{"compound": "La3YO6", "space_group": "Ia-3", "method": "derived from a search for surface states (r2SCAN)", "fraction of the bulk semilocal band gap retained at the surface [%]": 89}
{"compound": "Ag1 Cu1 Se2", "space_group": "#14", "method": "r2SCANh", "calculated band gap [eV]": 0.9}
{"compound": "(101)-oriented Pd2 Pu1 Si2 surface", "space_group": "#139", "method": "r2SCAN", "surface energy [J m⁻²]": 1.6}
{"compound": "Na15Ba12WAs16", "space_group": "P1", "method": "r2SCAN+rVV10", "magnetic moment [μ_B/atom]": 0.0}
{"compound": "CsI7", "space_group": "Cmcm", "system": "(011) surface", "method": "r2SCAN+rVV10", "surface energy [J m⁻²]": 0.1}
{"compound": "Al2 Ge1 Pu1", "space_group": "#123", "method": "r2SCAN", "mass per unit volume [g/cm3]": 8.10, "energy relative to competing phases [meV atom⁻¹]": 23, "atomization energy per atom [eV atom⁻¹]": 4.00, "density of states at the Fermi level [per eV per atom]": 0.42}
{"compound": "(001)-oriented O5 Ti4 surface", "space_group": "#87", "method": "RPBE", "ΔE_H (RPBE) [eV]": -0.103}
{"compound": "Mg3Rh", "space_group": "P63cm", "method": "r2SCAN", "volume [Å³/atom]": 18, "lab value": "volume = 18.62 Å³/atom (diffraction)"}